Computed values

r2SCAN+rVV10 run on AuS [C2/m], NSP calculation finished: compression modulus = 34 GPa
r2SCAN+rVV10 run on Sb2Te3 [Pnma] finished: ρ_calc = 6.18 g/cc, energy above the convex hull of competing phases = 29 meV atom⁻¹, energy of cohesion = 2.72 eV atom⁻¹ [experiment: Sb2Te3 (R-3m): cohesive energy = 2.53 eV per atom (heats of formation); Sb2Te3 (trigonal, R-3m): density = 6.47 g/cm³]
r²SCAN run on MnFe2B2 [Cmmm] finished: stabilisation energy of non-collinear magnetic order with respect to the lowest-energy collinear order = 0.0 meV per magnetic atom, non-collinear energy gain ΔE at fixed cell and atomic positions = 0.0 meV per magnetic atom, stabilisation energy of non-coplanar magnetic order with respect to the lowest-energy planar or collinear order = 0.0 meV per magnetic atom, E(trial's own order) − E(lowest order found, collinear or not) = 0.0 meV per magnetic atom, m_net per magnetic atom (spins free to rotate) = 2.31 μ_B, magnetization allowing for noncollinear spins = 1.77 T
r²SCAN run on Fe4CoAl5 [P4/m] finished: modulus of elasticity in shear = 97 GPa, Young's modulus = 237 GPa
r²SCAN run on InVO4 [P21] finished: electronic contribution to the dielectric constant from r2SCAN = 6.37
r²SCAN run on Nb3Mn3C [I41md] finished: ρ_calc = 7.54 g/cc, energy above the convex hull of competing phases = -1 meV atom⁻¹, energy of cohesion = 5.50 eV atom⁻¹, total DOS at the Fermi energy = 0.46 per eV per atom
r²SCAN run on ThMn2B2 [I4/mmm] finished: formation energy from the elements = -0.3 eV atom⁻¹
AFQMC on cohesion (against r2SCAN+rVV10) run on RaTe3 [P4bm] finished: change in cohesive energy on going from DFT to auxiliary-field QMC = -0.17 eV atom⁻¹
r²SCAN run on Ba2InCrN4 [C2/m] finished: net magnetic moment μ = 0.0 Bohr magnetons per atom
r²SCAN run on Sr3RhO5 [C2/c] (remark: the magnetic order is undecided) finished: largest atomic magnetic moment = 0.52 μ_B, saturation magnetisation μ_0M_s = 0.09 T, magnitude of the spin polarisation P at the Fermi energy = 100 %, energy gain of the FM state over the most stable alternative spin configuration = 1 meV per magnetic atom
r²SCAN run on CaMnZnP2 [P21/m] finished: energy lowering from the most stable collinear to a spiral spin structure = 4.9 meV per magnetic atom, pitch length of the magnetic spiral = 20 Å, angular deviation δθ from collinearity for the nearest twisted spin pair in the magnetic spiral = 36 degrees, spin-spiral rotation angle per unit length = 176 ° per nm
r2SCAN+U+rVV10 run on CrSnSeO4 [P1] finished: ρ_calc = 5.25 g/cc, energy above the convex hull of competing phases = 218 meV atom⁻¹
r²SCAN run on Nb3V2Ge [C2/c] finished: energy above the convex hull of competing phases = 29 meV atom⁻¹, energy of cohesion = 5.68 eV atom⁻¹, total DOS at the Fermi energy = 0.88 per eV per atom
r2SCAN+U+rVV10 run on MgCo2Si4O10F2 [P1] finished: ρ_calc = 3.37 g/cc, energy above the convex hull of competing phases = 8 meV atom⁻¹
r²SCAN run on FeInO3 [R3m] finished: average volume per atom = 12 A^3/atom [experiment: FeInO3 (P63/mmc): volume = 11.67 Å³/atom (296 K, diffraction)]
r2SCAN+U run on SnV7(BO3)8 [R-3] finished: largest atomic magnetic moment = 1.77 μ_B, saturation magnetisation μ_0M_s = 0.48 T, magnitude of the spin polarisation P at the Fermi energy = 100 %, energy gain of the FM state over the most stable alternative spin configuration = 6 meV per magnetic atom
r²SCAN run on V2Mn3C3 [C2/m] finished: modulus of elasticity in shear = 93 GPa, Young's modulus = 235 GPa
r²SCAN run on MgIn2SiN4 [I-4] finished: calculated direct gap Eg^dir = 1.90 eV
r²SCAN run on ZrVZn [P4/nmm] finished: net magnetic moment μ = 0.0 Bohr magnetons per atom
r2SCAN+U run on NiTiMoO6 [P2/c] finished: net magnetic moment μ = 0.0 Bohr magnetons per atom
r2SCAN+U run on CsCr3O8 [P-3m1] finished: formation energy from the elements = -2.0 eV atom⁻¹
diffusion Monte Carlo on cohesion (with LDA's fixed nodes) run on CaAs2O6 [P-31m] finished: DMC atomization energy per atom = 4.74 eV atom⁻¹
r2SCAN+rVV10 run on TmWO3(PO4) [P21] (remark: 4f levels left out) finished: calculated direct gap Eg^dir = 3.17 eV
GGA-PBEsol run on TiMo6Mn [R-3m] finished: modulus of elasticity in shear = 109 GPa, Young's modulus = 287 GPa
HSE06+D3 run on FeBr2 [Pnnm] finished: formation energy from the elements = -1.0 eV atom⁻¹ [experiment: FeBr2 (P-3m1): formation enthalpy = -60.02 kcal/mol (298 K)]
r²SCAN run on InSi [P-3m1] finished: ρ_calc = 4.73 g/cc, energy of cohesion = 3.43 eV atom⁻¹, total DOS at the Fermi energy = 0.15 per eV per atom
r2SCAN+U run on NiAlTaO6 [P-31m] finished: formation energy from the elements = -2.4 eV atom⁻¹
r²SCAN run on Ca2SnSiTe6 [C2/m] finished: average volume per atom = 34 A^3/atom
r2SCAN+DMFT at 600 K with a fixed double counting run on LiMgSc5V2N8 [P2/m] finished: magnetic-ion share of the DMFT DOS at the gap edge where that share is smaller (0 if gapless or if a wide band sets the gap) = 0.00 %
r²SCAN run on LaF3 [Fm-3m] finished: formation energy from the elements = -4.4 eV atom⁻¹ [experiment: LaF3 (P-3c1): formation enthalpy = -421 kcal/mol (298 K)]
r²SCAN run on Y4AgGa3 [P21/m] finished: formation energy from the elements = -0.6 eV atom⁻¹
r²SCAN run on ScGeBO5 [P31] finished: formation energy from the elements = -2.6 eV atom⁻¹